First-principles data

Ga$_3$V$_2$As$_3$ (R32) was studied in PET-OMat-S (machine-learned potential), where its cell volume per atom equals 16.9 Å^3/atom.
Within r2SCAN+D4, CdO (P4$_2$/mnm) is found to have an energy relative to zinc blende of 18.46 meV/atom.
Within SevenNet-l3i5 (machine-learned potential), Sc$_2$InN$_3$ (I4/mmm) is found to have a C44 of 106.8 GPa, a ν$_{VRH}$ of 0.256, a longitudinal sound speed in the polycrystalline material of 7.621 km s⁻¹, a transverse wave speed c$_T$ in a polycrystalline solid of 4.366 km s⁻¹ and a Debye temperature from elastic constants of 630.2 K.
Within LDA, ZrSiS (P4/nmm) (-0.5% biaxial strain in the (001) plane) (remark: without LO-TO splitting) is found to have an ω$_{max}$(Γ) of 381 1/cm. When unstrained ZrSiS (tetragonal PbFCl-type, P4/nmm) is measured, the highest zone-centre phonon is 347 cm⁻¹ (single crystal, 300 K, Raman spectroscopy).
Within PET-OMat-S (machine-learned potential), Fe$_9$Ga$_2$Ge (I4/mmm) (remark: without LO-TO splitting) is found to have an ω$_{max}$(Γ) of 284 1/cm.
Within r²SCAN, rock-salt SrTe (Fm-3m) (+1.6% biaxial strain in the (001) plane) (remark: without LO-TO splitting) is found to have an ω$_{max}$(Γ) of 122 1/cm.
MoPt$_2$Ni$_2$Si$_4$ (P3m1) (on the lattice of CoPt2Ni2Si4) was studied in rSCAN, where its density of electronic states g(E) within roughly 0.2 eV on either side of the Fermi level equals 0.571 states/eV per atom.
zircon-type ScPO$_4$ was studied in GGA-PBEsol (remark: without LO-TO splitting), where its ω$_{max}$(Γ) equals 1055 1/cm.
MgZnO$_2$ (R$\bar{3}$m) was studied in rigid-ion Morse (force field), where its cell volume per atom equals 9.3 Å^3/atom.
HfZrO4 (I41/amd) was studied in r²SCAN (remark: doubtful: it includes the strain energy of another functional's geometry), where its formation energy from the elements equals -3.79 eV/atom.
Within LDA, Sn4Ge4Se7Te (Pm) is found to have a calculated E$_{gap}$ of 0.62 eV.
Within r²SCAN, NiSi2 (Fm-3m) is found to have a N(E$_F$) of 0.268 states/eV per atom and an avg. Fermi velocity v$_F$ of 6.619 10⁵ m/s.
Within GGA-PBE, Sc2InGaAl2N6 (P1, triclinic) (remark: doubtful: it includes the strain energy of another functional's geometry) is found to have an energy measured from that of the C2 ordering with an unlike-pair fraction of 71% of -4.336 meV/atom.
Ni3Sn2Sb2 (Cm) (+3% biaxial strain in the (001) plane) was studied in MACE-MPA-0 (machine-learned potential), where its cell volume per atom equals 19.2 Å^3/atom.
Within GGA-PBEsol, Ni (Fm-3m) (no spin) is found to have an energy with respect to the ferromagnetically initialized state of 59.29 meV per Ni atom.
wurtzite MgTe (P63mc) (-3.6% biaxial strain in the (0001) plane) was studied in GGA-PBE, where its ΔE vs. the undeformed cell equals 17.57 meV/atom and its mean biaxial stress (tension positive) equals -2.334 GPa.
Co3NiSi4 (R3) (-4.5% uniaxial strain along [1-100]) was studied in GFN1-xTB (tight binding), where its ΔE vs. the undeformed cell equals 12.43 meV/atom and its tension-positive uniaxial stress equals -7.309 GPa.
TaTiNb2Cu4 (P4mm) was studied in vdW-DF2, where its cell volume per atom equals 16.1 Å^3/atom.
wurtzite CdTe was studied in GGA-PBEsol, where its ρ equals 5.884 g/cm³, its average nearest-neighbor distance ⟨d$_{NN}$⟩ equals 2.801 angstrom, its unit-cell parameter a equals 4.569 angstrom, its lattice parameter c equals 7.494 angstrom and its shortest Cd–X distance (X any atom) equals 2.801 angstrom. When CdTe (P63mc) is measured, the density is 5.9 g/cm³ (wurtzite, 300 K) and a = 4.57, c = 7.47 Å (hexagonal).
GeSi2N4 (P21/m) (-1% biaxial strain in the (010) plane) was studied in GGA-PBEsol, where its unit-cell parameter a equals 7.670 angstrom, its unit-cell edge length b equals 2.978 angstrom, its lattice parameter c equals 7.695 angstrom, its ρ equals 4.018 g/cm³, its average nearest-neighbor distance ⟨d$_{NN}$⟩ equals 1.740 angstrom and its shortest Si–neighbor distance in the first coordination shell equals 1.721 angstrom.
V$_3$PdCu$_3$Mg (P4mm) (+2.4% biaxial strain in the (001) plane) was studied in GGA-PBE (remark: doubtful: the average over energy may be far from the value at the Fermi level itself, and can even change the other way), where its density of electronic states g(E) within roughly 0.2 eV on either side of the Fermi level equals 0.615 states/eV per atom.
Within r²SCAN, rock-salt SnP (Fm-3m) is found to have a ρ of 5.798 g/cm³, an average nearest-neighbor distance ⟨d$_{NN}$⟩ of 2.778 angstrom, a unit-cell parameter a of 5.556 angstrom and a ⟨d$_{NN}$⟩ (P site, 6-fold coordination) of 2.778 angstrom. When it is measured, the density is 5.86 g/cm³ (NaCl type, high-pressure phase quenched to ambient, powder X-ray diffraction) and a = 5.536 Å (NaCl type, high-pressure phase quenched to ambient, powder X-ray diffraction).
MgZnW2O8 (P2) (+1% uniaxial strain along [001]) was studied in GGA-PBEsol, where its calculated minimum direct energy gap equals 3.123 eV.
Al$_2$AsP (P$\bar{4}$m2) (-1.5% uniaxial strain along [110], other dimensions held) was studied in PBE+D3(BJ) (remark: doubtful: it includes the strain energy of another functional's geometry), where its ΔE vs. the undeformed cell equals -3.174 meV/atom.